Compound & Space group & System & Theory & Remark & Result & observed \\
\hline
InBiS2Te & Imm2, No. 44 & at p = 4 GPa & DFT (LDA) & - & electron band mass 0.28 m0 & - \\
NbLi4O4 & I4/m, No. 87 & at p = 12 GPa & r2SCAN+rVV10 & - & mean density of states in a window of roughly ±0.2 eV centred on E_F 0.026 states/eV per atom & - \\
B4P3N & P-43m, No. 215 & - & PET-OMAD-S (machine-learned potential) & - & heat of formation -0.35 eV atom⁻¹ & - \\
ordered CaZr0.5Ti0.5O3 & P4/mmm, No. 123 & - & DFT-PBE & without LO-TO splitting & highest phonon wavenumber at q = 0 (without LO–TO splitting) 792 cm^-1 & - \\
cubic PbHfO3 & Pm-3m & at 4 GPa & DFT-PBEsol & - & calculated energy gap 2.40 eV & PbHfO3 (perovskite, Pbam) at ambient pressure: band gap 3.4 eV (optical measurement) \\
NbPO5 & P4/nmm, No. 129 & (001) biaxial strain, ε_∥ = -3%, ε_⊥ = 0 & PET-OMat-S (machine-learned potential) & without LO-TO splitting & highest phonon wavenumber at q = 0 (without LO–TO splitting) 1205 cm^-1 & - \\
In3BP2As2 & Pmm2, No. 25 & - & DFT (LDA) & - & B_0 74 GPa & - \\
SnSSe & C2/m, No. 12 & uniaxial strain ε = -1% along [010] & r2SCAN+rVV10 & doubtful: it includes the strain energy of another functional's geometry & total energy per atom referenced to zero strain 0.303 meV per atom & - \\